Within HSE06, on the structure from r2SCAN, of the electrons alone, at long wavelengths, lithium metaborate (LiBO₂) in #12 is found to have a Δn (HSE06) of 0.153 and a HSE06 refractive index of 1.574. Gd₄Ba₃O₉ in #155 was studied in HSE06, on the structure from r2SCAN, of the electrons alone, at long wavelengths, where its Δn (HSE06) equals 0.013 and its HSE06 refractive index equals 1.944. Within HSE06, on the structure from r2SCAN, of the electrons alone, at long wavelengths, Au₃GdO₆ in #2 is found to have a Δn (HSE06) of 0.295 and a HSE06 refractive index of 2.402. Within HSE06, on the structure from r2SCAN, of the electrons alone, at long wavelengths, Ga₂CdSiN₄ in #148 is found to have a Δn (HSE06) of 0.041 and a HSE06 refractive index of 1.912. Sn₈Si₄TeSe₅S₁₀ in #1 was studied in HSE06, on the structure from r2SCAN+rVV10, of the electrons alone, at long wavelengths, where its Δn (HSE06) equals 0.303 and its HSE06 refractive index equals 2.748. Sn₄Si₂Se₃S₅ in #1 was studied in HSE06, on the structure from r2SCAN+rVV10, of the electrons alone, at long wavelengths, where its Δn (HSE06) equals 0.222 and its HSE06 refractive index equals 2.792. germanium monoselenide (GeSe) in #63 was studied in HSE06, on the structure from rev-vdW-DF2, of the electrons alone, at long wavelengths, where its Δn (HSE06) equals 2.278 and its HSE06 refractive index equals 4.821. Experimentally, GeSe (Pnma) has a refractive index of 4.25 (at 589 nm). lead(II) selenide (PbSe) in #63 was studied in HSE06, on the structure from rev-vdW-DF2, of the electrons alone, at long wavelengths, where its Δn (HSE06) equals 0.822 and its HSE06 refractive index equals 3.832. As measured, PbSe (rock-salt, Fm-3m) has a refractive index of 4.85 (near infrared). Within HSE06, on the structure from r2SCAN, of the electrons alone, at long wavelengths, WYO₃N in #76 is found to have a Δn (HSE06) of 0.039 and a HSE06 refractive index of 2.148. TlI-type tin(II) sulfide was studied in HSE06, on the structure from r2SCAN+rVV10, of the electrons alone, at long wavelengths, where its Δn (HSE06) equals 0.901 and its HSE06 refractive index equals 3.922. In experiments on SnS (orthorhombic), the refractive index is 3.6 (single crystal, infrared, extrapolated to zero wavelength, excluding lattice and free-carrier parts, infrared reflection). KAsP2O7 in P21/c was studied in HSE06, on the structure from r2SCAN, of the electrons alone, at long wavelengths, where its Δn (HSE06) equals 0.033 and its HSE06 refractive index equals 1.614. Within HSE06, on the structure from r2SCAN+rVV10, of the electrons alone, at long wavelengths, Mo₃Te₂Se₄ in #8 is found to have a Δn (HSE06) of 1.421 and a HSE06 refractive index of 3.643. Within HSE06, on the structure from r2SCAN+rVV10, of the electrons alone, at long wavelengths, SnGeTe₂ in #26 is found to have a Δn (HSE06) of 0.460 and a HSE06 refractive index of 4.223. Within HSE06, on the structure from r2SCAN, of the electrons alone, at long wavelengths, BN in Pm-3n is found to have a Δn (HSE06) of 0.000 and a HSE06 refractive index of 1.621. In experiments on BN (hexagonal layered (hBN), P63/mmc), the size of the birefringence is 0.9 (single crystal, at 250 nm, optically negative, imaging spectroscopic ellipsometry). In experiments on BN (phase not stated), the refractive index is 2.117 (at 589 nm, cation coordination 4, mean if anisotropic). Within HSE06, on the structure from r2SCAN+rVV10, of the electrons alone, at long wavelengths, germanium monotelluride (GeTe) in #186 is found to have a Δn (HSE06) of 0.966 and a HSE06 refractive index of 2.761. Measurements on GeTe (R3m) find a refractive index of 6 (polycrystal, 298 K, zero-frequency limit, electronic part only). HgCaSr₂B₄O₁₀ in #2 was studied in HSE06, on the structure from r2SCAN, of the electrons alone, at long wavelengths, where its Δn (HSE06) equals 0.123 and its HSE06 refractive index equals 1.693. Within HSE06, on the structure from r2SCAN+rVV10, of the electrons alone, at long wavelengths, bismuth antimonide (BiSb) in #186 is found to have a Δn (HSE06) of 1.007 and a HSE06 refractive index of 3.292. Within HSE06, on the structure from r2SCAN+rVV10, of the electrons alone, at long wavelengths, Bi2Ti4O11 in C2/c is found to have a Δn (HSE06) of 0.115 and a HSE06 refractive index of 2.348. 2H-tungsten telluride was studied in HSE06, on the structure from r2SCAN+D4, of the electrons alone, at long wavelengths, where its Δn (HSE06) equals 1.334 and its HSE06 refractive index equals 3.691. Within HSE06, on the structure from r2SCAN, of the electrons alone, at long wavelengths, potassium pentavanadate (K₃V₅O₁₄) in #157 is found to have a Δn (HSE06) of 0.401 and a HSE06 refractive index of 1.931. Ti₄La₂O₁₁ in #167 was studied in HSE06, on the structure from r2SCAN, of the electrons alone, at long wavelengths, where its Δn (HSE06) equals 0.069 and its HSE06 refractive index equals 2.354. Within HSE06, on the structure from r2SCAN, of the electrons alone, at long wavelengths, calcium metatantalate (CaTa₂O₆) in #162 is found to have a Δn (HSE06) of 0.298 and a HSE06 refractive index of 1.935. Within HSE06, on the structure from r2SCAN+rVV10, of the electrons alone, at long wavelengths, Bi2Ti2O7 in Fd-3m is found to have a Δn (HSE06) of 0.000 and a HSE06 refractive index of 2.576. Within HSE06, on the structure from r2SCAN+rVV10, of the electrons alone, at long wavelengths, MoHgAsPSe₂ in #156 is found to have a Δn (HSE06) of 1.166 and a HSE06 refractive index of 3.782.